First-principles data

InCuO (No. 67) | DFT-PBE (remark: doubtful: it relaxed to a cell whose proportions differ from the given one's by over 8%) | N(E) within ~0.4 eV of E_F: 0.135 states/eV per atom
TiO₂ (titanium dioxide) (No. 227) | Buckingham (force field) | average volume per atom: 25.5 Å3/atom [expt.: TiO2 (P42/mnm): volume 10.40 Å³/atom (diffraction)]
Pd3Cu (I4/mmm) | DFT (r2SCAN) | N(E) within ~0.2 eV of E_F: 1.183 states/eV per atom | mean magnitude of the group velocity on the Fermi surface: 2.601 10⁵ m/s
GeSb₂S₄, freestanding sheet | HSE06@PBE (remark: doubtful) | ionization energy: 5.21 eV
BAlAs₂ (No. 115) | GW (G₀W₀@PBE) | computed smallest valence-to-conduction band gap at the same k-point: 1.379 eV
TiMoCo₄ (No. 187) | SevenNet-l3i5 (machine-learned potential) | bulk elastic modulus: 208 GPa
ordered CsCl₀.₆Br₀.₄ (No. 65) | DFT-PBEsol | average volume per atom: 35.6 Å3/atom
BaTa₃O₆ (No. 160) | DFT-PBEsol | formation energy per atom: -2.27 eV atom⁻¹
YSc₂InN₄ (No. 119) | DFT-PBEsol | effective mass of electrons: 0.28 m0
FeCl₂ (ferrous chloride) (No. 12), in the unit cell of MnCl₂ | r²SCAN+rVV10 | magnetic moment: 0.00 μ_B/atom [expt.: unstrained FeCl2 (R-3m): saturation moment per atom 1.467 μB (single crystal, in a saturating field, 4.2 K, saturation magnetisation above the metamagnetic transition)]
HgBiS₂ (No. 156) | PET-OMAD-S (machine-learned potential) | average volume per atom: 27.3 Å3/atom
rhombohedral potassium niobate, biaxially strained by +2% in the (0001) plane | SCAN | strain-induced change in total energy: 8.409 meV atom⁻¹ | average in-plane stress (σ_xx + σ_yy)/2 (tensile > 0): 5.288 GPa